Calculated properties

Q: What does HSE give for BaAs2 in C2/c?
A: The mean atomic volume is 28.6 Å3/atom.
In the lab, BaAs2 (Pc) shows a volume of 28.99 Å³/atom (diffraction).